Task: estimate the r2SCAN result for ordered In₀.₅Al₀.₅N [Cm] (under uniaxial strain of +1.2% in the [010] direction).
Answer: lattice constant a 12.15 Å, lattice constant b 3.346 Å, lattice constant c 7.894 Å, density 5.460 g/cm³, mean distance to the nearest neighbour 1.957 Å and shortest distance from Al to its first shell of neighbours 1.874 Å

Task: estimate the PBEsol result for ordered TiPtGe₀.₅Si₀.₅ [R3m].
Answer: lattice constant a 4.156 Å, lattice constant c 20.38 Å, density 9.583 g/cm³, mean distance to the nearest neighbour 2.525 Å, shortest distance from Pt to its first shell of neighbours 2.505 Å and longest distance from Pt to its first shell of neighbours 2.595 Å

Q: What does PBEsol give for InGa₂PAs₂ [Imm2] ((001) biaxial strain, ε = -3%)?
A: The lattice constant a is 3.916 Å, the lattice constant b is 3.932 Å, the lattice constant c is 17.74 Å, the density is 5.290 g/cm³, the mean distance to the nearest neighbour is 2.421 Å and the shortest distance from Ga to its first shell of neighbours is 2.364 Å.

Q: What does PBE give for InVC2 [P3m1] (+2% uniaxial strain along [0001])?
A: The lattice constant a is 3.491 Å, the lattice constant c is 10.75 Å, the density is 5.554 g/cm³, the mean distance to the nearest neighbour is 2.001 Å, the shortest distance from C to its first shell of neighbours is 1.830 Å and the longest distance from C to its first shell of neighbours is 2.231 Å.

Q: What does r2SCAN give for Ga₂AlSbAs₂ [Cm]?
A: The lattice constant a is 13.66 Å, the lattice constant b is 4.123 Å, the lattice constant c is 5.824 Å, the density is 4.898 g/cm³, the mean distance to the nearest neighbour is 2.486 Å and the β of the conventional cell is 115.1 °.

Task: estimate the PBEsol result for Si₆C₅Ge [R3].
Answer: lattice constant a 5.573 Å, lattice constant c 15.89 Å, density 3.512 g/cm³ and mean distance to the nearest neighbour 1.941 Å

Q: What does PBE give for Fe₂Pt₃Ni₃ [P4̄m2]?
A: The lattice constant a is 3.733 Å, the lattice constant c is 7.560 Å, the density is 13.76 g/cm³ and the mean distance to the nearest neighbour is 2.609 Å.

Task: estimate the PBE result for B2 NiAl [Pm-3m].
Answer: lattice constant a 2.892 Å, density 5.882 g/cm³, mean distance to the nearest neighbour 2.504 Å, shortest distance from Ni to its first shell of neighbours 2.504 Å and longest distance from Ni to its first shell of neighbours 2.504 Å
Experimentally, NiAl (Pm-3m) has a = 2.887 Å (298 K) and a density of 5.86 g/cm³.

Task: estimate the PBE result for WO₃ [Pbca] (under uniaxial strain of +1% in the [001] direction).
Answer: lattice constant a 7.551 Å, lattice constant b 7.801 Å, lattice constant c 7.794 Å, density 6.708 g/cm³, mean distance to the nearest neighbour 1.817 Å and shortest distance from O to its first shell of neighbours 1.795 Å
Measurements on unstrained WO3 (monoclinic, P21/c) find a density of 7.2 g/cm³.

Q: What does PBE give for SrAu₅ [P6/mmm] (under uniaxial strain of +0.75% in the [0001] direction)?
A: The lattice constant a is 5.675 Å, the lattice constant c is 4.716 Å, the density is 13.54 g/cm³, the mean distance to the nearest neighbour is 2.922 Å, the shortest distance from Sr to its first shell of neighbours is 3.276 Å and the longest distance from Sr to its first shell of neighbours is 3.689 Å.
As measured, unstrained SrAu5 (P6/mmm) has a = 5.627, c = 4.616 Å (diffraction).

Q: What does rev-vdW-DF2 give for ordered Sn₀.₅Ge₀.₅Sb₂Te₄ [R3̄m] (at 4.5 GPa)?
A: The lattice constant a is 4.211 Å, the lattice constant c is 79.61 Å, the density is 6.923 g/cm³, the mean distance to the nearest neighbour is 2.986 Å, the shortest distance from Ge to its first shell of neighbours is 2.927 Å and the longest distance from Ge to its first shell of neighbours is 2.927 Å.

Task: estimate the PBEsol result for FeB [Pnma] (under uniaxial strain of -2.4% in the [010] direction).
Answer: lattice constant a 5.390 Å, lattice constant b 2.870 Å, lattice constant c 3.977 Å, density 7.195 g/cm³, mean distance to the nearest neighbour 1.938 Å and shortest distance from B to its first shell of neighbours 1.772 Å
Experiment gives FeB (Pnma) a = 5.493 Å (polycrystal, XRD, on the paper's own axes). Experiment gives unstrained FeB (Pnma) a density of 6.75 g/cm³.

Q: What does PBEsol give for Li₂SrSiO₄ [P3₁21] (at 5 GPa)?
A: The lattice constant a is 4.927 Å, the lattice constant c is 12.26 Å, the density is 3.743 g/cm³, the mean distance to the nearest neighbour is 1.812 Å, the shortest distance from Li to its first shell of neighbours is 1.889 Å and the longest distance from Li to its first shell of neighbours is 1.969 Å.
Experiment gives Li2SrSiO4 (P3121) at ambient pressure a = 5.023, c = 12.457 Å.

Task: estimate the PBE result for ordered PtGe₀.₅Si₀.₅ [P2₁/m] ((010) biaxial strain, ε = +1.5%).
Answer: lattice constant a 5.819 Å, lattice constant b 3.615 Å, lattice constant c 6.225 Å, density 12.45 g/cm³, mean distance to the nearest neighbour 2.467 Å and shortest distance from Pt to its first shell of neighbours 2.426 Å

Task: estimate the PBE+D3(BJ) result for AlB₇N₈ [Imm2].
Answer: lattice constant a 2.577 Å, lattice constant b 25.95 Å, lattice constant c 4.531 Å, density 2.353 g/cm³ and mean distance to the nearest neighbour 1.477 Å

Q: What does PBE+U give for Sr₉Mg₂Gd₂Si₁₀ [C2/m]?
A: The lattice constant a is 19.28 Å, the lattice constant b is 4.693 Å, the lattice constant c is 14.79 Å and the β of the conventional cell is 112.6 °.

Task: estimate the PBE result for MgCd₂S₃ [P6₃mc].
Answer: lattice constant a 4.149 Å, lattice constant c 20.18 Å, density 3.811 g/cm³, mean distance to the nearest neighbour 2.516 Å, shortest distance from S to its first shell of neighbours 2.468 Å and longest distance from S to its first shell of neighbours 2.571 Å

Task: estimate the PBE result for Hf2NbSiO8 [P-4m2] (at 1.5 GPa).
Answer: lattice constant a 3.488 Å, lattice constant c 10.51 Å, density 7.868 g/cm³, mean distance to the nearest neighbour 1.972 Å and mean distance from the Nb site to its 4 nearest neighbours 1.979 Å

Q: What does PBEsol give for IrCoSi₂ [P2₁] (under uniaxial strain of +2% in the [100] direction)?
A: The lattice constant a is 4.653 Å, the lattice constant b is 4.568 Å, the lattice constant c is 4.539 Å, the density is 10.58 g/cm³, the mean distance to the nearest neighbour is 2.366 Å and the shortest distance from Co to its first shell of neighbours is 2.323 Å.

Q: What does PBE give for Mg3SSeTe [P3m1] (-1% uniaxial strain along [11-20])?
A: The lattice constant a is 4.280 Å, the lattice constant c is 10.57 Å, the density is 3.107 g/cm³, the mean distance to the nearest neighbour is 2.565 Å, the shortest distance from Te to its first shell of neighbours is 2.728 Å and the longest distance from Te to its first shell of neighbours is 2.804 Å.

Q: What does PBE+U give for MnTi₃O₄F₆ [Fm3̄m]?
A: The lattice constant a is 10.32 Å.

Task: estimate the PBE result for Mn₃SnN [R3̄m].
Answer: lattice constant a 5.564 Å, lattice constant c 7.081 Å, density 7.809 g/cm³, mean distance to the nearest neighbour 2.151 Å, shortest distance from Sn to its first shell of neighbours 2.782 Å and longest distance from Sn to its first shell of neighbours 2.855 Å

Task: estimate the r²SCAN+rVV10 result for Si₂C₃ [R3m] (at 1.5 GPa).
Answer: lattice constant a 2.768 Å, mean distance to the nearest neighbour 1.730 Å, shortest distance from Si to its first shell of neighbours 1.769 Å and longest distance from Si to its first shell of neighbours 2.363 Å

Task: estimate the PBEsol result for Cs2LiSbI6 [Fm-3m].
Answer: lattice constant a 11.79 Å, density 4.684 g/cm³, mean distance to the nearest neighbour 3.171 Å, shortest distance from Cs to its first shell of neighbours 4.169 Å and longest distance from Cs to its first shell of neighbours 4.169 Å